First-principles data

In the lab, IrSe2 (Pnma) shows a = 20.94, b = 3.74, c = 5.93 Å (diffraction, on the paper's own axes). vdW-DF3-opt2 gives IrSe$_2$ in No. 62 a cell parameter a of 21.101 Å, a b of 3.779 Å and a c lattice constant of 5.980 Å.

Measurements on TiBr4 (Pa-3) find a = 11.272 Å (cubic). HSEsol gives cubic TiBr$_4$ a cell parameter a of 11.498 Å.

In experiments on As (R-3m), a = 3.76, c = 10.548 Å (α (metallic, rhombohedral), 299 K). BLYP gives gray As (remark: it relaxed far from the starting structure) a cell parameter a of 3.705 Å and a c lattice constant of 30.110 Å.

r2SCANh gives Li$_2$MoO$_3$(TeO$_3$) in No. 14 a cell parameter a of 5.366 Å, a b of 13.048 Å, a c lattice constant of 8.410 Å and a ∠(a, c) of 124.50 °.

Experimentally, Cu2SnS3 (Cc) has a = 6.653, b = 11.537, c = 6.665 Å (single crystal, single-crystal X-ray diffraction, on the paper's own axes). MS2 gives Cu$_2$SnS$_3$ in No. 9 a cell parameter a of 6.663 Å, a b of 11.537 Å, a c lattice constant of 6.692 Å and a ∠(a, c) of 109.72 °.

HSE gives Rb$_2$Zn$_3$(SeO$_3$)$_4$ in No. 14 a cell parameter a of 14.175 Å, a b of 7.256 Å, a c lattice constant of 15.082 Å and a ∠(a, c) of 95.15 °.

rev-vdW-DF2 predicts that delta-Er$_2$S$_3$ has a cell parameter a of 10.057 Å, a b of 3.952 Å, a c lattice constant of 17.422 Å and a ∠(a, c) of 98.67 °.

In the lab, CsSnCl3 (Pm-3m) shows a = 5.589 Å (powder XRD). r²SCAN gives cubic perovskite CsSnCl$_3$ a cell parameter a of 5.565 Å.

GGA-PBEsol gives olivine-type Mg$_2$GeSe$_4$ a cell parameter a of 13.433 Å, a b of 7.822 Å and a c lattice constant of 6.312 Å.

When NaCrSi2O6 (C2/c) is measured, a = 9.579, b = 8.722, c = 5.267 Å (single crystal, 297 K, single-crystal X-ray diffraction, on the paper's own axes). MS2 gives NaCrSi$_2$O$_6$ pyroxene a cell parameter a of 9.598 Å, a b of 8.704 Å, a c lattice constant of 5.272 Å and a ∠(a, c) of 107.66 °.

When FeGe (P213) is measured, a = 4.7 Å (B20). RPBE predicts that B20 FeGe has a cell parameter a of 4.703 Å.

When EuPO4 (P21/c) is measured, b = 6.862 Å (diffraction, on the paper's own axes). rev-vdW-DF2 gives EuPO4 in P21/c a cell parameter a of 6.400 Å, a b of 6.937 Å, a c lattice constant of 8.090 Å and a ∠(a, c) of 126.33 °.

In experiments on Ni2Si (Pnma), a = 5.001, b = 3.727, c = 7.054 Å (powder, Guinier X-ray diffraction, on the paper's own axes). r2SCAN+D4 gives orthorhombic Ni$_2$Si a cell parameter a of 4.908 Å, a b of 3.689 Å and a c lattice constant of 6.988 Å.

In experiments on PtAs2 (Pa-3), a = 5.968 Å (pyrite, 298 K, X-ray diffraction). BLYP predicts that PtAs$_2$ in No. 205 has a cell parameter a of 6.191 Å.

Measurements on CsPbI3 (Pnma) find a = 8.864, b = 12.484, c = 8.578 Å (295 K, diffraction, on the paper's own axes). vdW-DF3-opt2 gives γ-CsPbI$_3$ (remark: it relaxed far from the starting structure) a cell parameter a of 9.144 Å, a b of 12.468 Å and a c lattice constant of 8.096 Å.

Experimentally, Cs2NaFeCl6 (Fm-3m) has a = 10.333 Å (X-ray powder diffraction). r2SCANh predicts that elpasolite Cs$_2$NaFeCl$_6$ has a cell parameter a of 10.357 Å.